DFT results

According to vdW-DF2, monoclinic Au5Cu3Sn8 (space group P2/m) (-1% uniaxial strain along [001]) has a volume of 26 Å³ per atom.
At the LAK level, hexagonal ordered Hf0.5Zr0.5N (space group P-6m2) (+0.5% uniaxial strain along [1-100]) shows a volume of 12 Å³ per atom.
At the LDA level, Ni2AgSn (space group Fm-3m) (+3% uniaxial strain along [111]) shows a volume of 14 Å³ per atom.
At the PET-MAD-S 1.6 (machine-learned potential) level, γ-Si3N4 (space group Fd-3m) (at 6 GPa) shows a volume of 8 Å³ per atom. As measured, Si3N4 (P63/m) at ambient pressure has a volume of 10.39 Å³/atom (200 K, diffraction).
At the optB88-vdW level, tetragonal Ta3W3N4 (space group P4mm) (+2.25% uniaxial strain along [001]) shows a volume of 12 Å³ per atom.
According to PET-MAD-S 1.6 (machine-learned potential), orthorhombic LaTaO4 (+3% biaxial strain in the (001) plane) has a volume of 14 Å³ per atom. Experimentally, unstrained LaTaO4 (Cmc21) has a volume of 13.61 Å³/atom (diffraction).
According to GGA-PBE, tetragonal HfZrTi2O8 (space group P422) has a volume of 11 Å³ per atom.
At the GGA-PBEsol level, orthorhombic Ti2VC3 (space group Immm) (-1% biaxial strain in the (100) plane) shows a volume of 9 Å³ per atom.
According to GGA-PBE, Cd5Pb3Te8 (space group Cm) has a volume of 36 Å³ per atom.
At the SevenNet-0+D3(BJ) (machine-learned potential) level, trigonal TiSnS4 (space group P3m1) (-2.25% uniaxial strain along [11-20]) shows a volume of 20 Å³ per atom.
According to r²SCAN, monoclinic TiTa5Ru6 (space group P2/m) (at 12 GPa) has a volume of 15 Å³ per atom.
At the PET-MAD-S 1.6+D3(BJ) (machine-learned potential) level, TiSnSe4 (space group P3m1) (+0.75% uniaxial strain along [0001]) shows a volume of 24 Å³ per atom.
At the MACE-MPA-0 (machine-learned potential) level, Hf2GeSiO8 (space group I-4m2) shows a volume of 11 Å³ per atom.
At the MACE-MPA-0 (machine-learned potential) level, rhombohedral ordered W0.5Mo0.5Zn6 (space group R-3m) (-1.5% biaxial strain in the (0001) plane) shows a volume of 16 Å³ per atom.
According to TPSS, trigonal SnGe5 (space group P3m1) (at 1.5 GPa) has a volume of 25 Å³ per atom.
At the PET-OMat-S+D3(BJ) (machine-learned potential) level, GeSn2N4 (space group Pm) shows a volume of 15 Å³ per atom.
At the MACE-MPA-0 (machine-learned potential) level, cubic HfSn (space group Pm-3m) shows a volume of 23 Å³ per atom. Measurements on HfSn (P213) find a volume of 21.88 Å³/atom (diffraction).
According to CHGNet 0.3.0 (machine-learned potential), AuCuSn2 (space group Pnnm) (+1% uniaxial strain along [001]) has a volume of 22 Å³ per atom.
According to r²SCAN, hexagonal CaHgIn10 (space group P6/mmm) has a volume of 29 Å³ per atom.
According to GGA-PBE, orthorhombic PbSrTi2O6 (space group Pmm2) has a volume of 14 Å³ per atom.
At the PET-OMAD-S (machine-learned potential) level, A15 Cr3Ir (-1.6% uniaxial strain along [110]) shows a volume of 12 Å³ per atom. Experiment gives unstrained Cr3Ir (Pm-3n) a volume of 12.71 Å³/atom (diffraction).
According to SevenNet-0 (machine-learned potential), tetragonal YNbO4 (space group P-4m2) has a volume of 12 Å³ per atom. Measurements on YNbO4 (C2/c) find a volume of 12.22 Å³/atom (diffraction).
According to Stillinger-Weber (force field), trigonal Cd2HgZnS4 (space group P3m1) has a volume of 23 Å³ per atom.
At the GFN1-xTB (tight binding) level, W (space group Fm-3m) shows a volume of 17 Å³ per atom. As measured, W (Im-3m) has a volume of 15.85 Å³/atom (diffraction).